Computed values

Cr2CN (Ama2) / DFT-PBEsol / ΔEf: -0.43 eV atom⁻¹
ZnSb2O6 (C2/m), at 10 gigapascals / PET-OMat-S (machine-learned potential) / mean atomic volume: 11.7 Å³ per atom [experiment: ZnSb2O6 (P42/mnm) at ambient pressure: volume = 11.19 Å³/atom (diffraction)]
NiAs-type AlP (P6_3/mmc), biaxially strained by -2.25% in the (11-20) plane / DFT-HSE06 / calculated electronic band gap: 0.00 eV [experiment: unstrained AlP (F-43m): band gap = 2.45 eV (300 K, indirect)]
Cu2Co2MoTa3 (P4mm) / DFT-PBEsol / near-Fermi-level density of states (DOS, window half-width ≈ 0.2 eV): 0.924 states/eV per atom / DOS spin polarization near EF: -6.86 % / largest local magnetic moment (spin contribution): 0.314 μ_B
SrCuO2 (Cmcm), at 10 GPa / PBEsol+DMFT / largest local d moment surviving at long times in the paramagnet: 0.785 μ_B / maximum instantaneous local moment of a d shell: 0.918 μ_B
CdAg2SiSe4 (Pmn2_1) / MACE-MPA-0+D3(BJ) (machine-learned potential) / lowest optical phonon frequency at Γ (imaginary shown as negative): 21.17 cm^-1
Pd8Mn (I4/mmm) / DFT (LDA) / magnetic moment per atom: 0.52 μ_B/atom
Mn6Te5S (R3) / r2SCAN+rVV10 / largest local magnetic moment (spin contribution): 4.425 μ_B
Zn6CuRuSr2 (C2/m), (001)-plane biaxial strain: +3%, cell clamped out of plane / DFT-r2SCAN / near-Fermi-level density of states (DOS, window half-width ≈ 0.2 eV): 0.374 states/eV per atom / strain energy: 14.16 meV/atom / mean in-plane stress σ∥ (positive = tensile): 3.389 GPa
CuV2 (Fmmm), biaxially strained by +1.6% in the (001) plane / DFT-r2SCAN / mean atomic volume: 12.9 Å³ per atom
Cu6Ni (C2/m), uniaxial strain ∥ [010]: +1.5% / HSE12 / near-Fermi-level density of states (DOS, window half-width ≈ 0.2 eV): 0.234 states/eV per atom / strain energy: 0.570 meV/atom / applied uniaxial stress (σ > 0 for tension): 1.208 GPa
Rh3Pt12Co (P4/mmm) / DFT-PBEsol / mean atomic volume: 14.5 Å³ per atom
Mg2GeSn3O6 (Cm), on the lattice of Mg2CdSn3O6 / DFT-HSE06 / average nearest-neighbour interatomic distance: 2.076 Å / average of the 4 shortest interatomic distances from the Ge site: 2.089 Å
Al4PtNiIr4Mn2Zr4 (I-42m) / DFT-PBEsol / near-Fermi-level density of states (DOS, window half-width ≈ 0.4 eV): 0.507 states/eV per atom
NiFe2Mn (P4/mmm) / vdW-DF-cx (remark: doubtful: it includes the strain energy of another functional's geometry) / ΔEf: -0.01 eV atom⁻¹
Ga2In2PSb3 (P3m1), biaxially strained by -1.6% in the (0001) plane / SevenNet-0 (machine-learned potential) / mean atomic volume: 30.2 Å³ per atom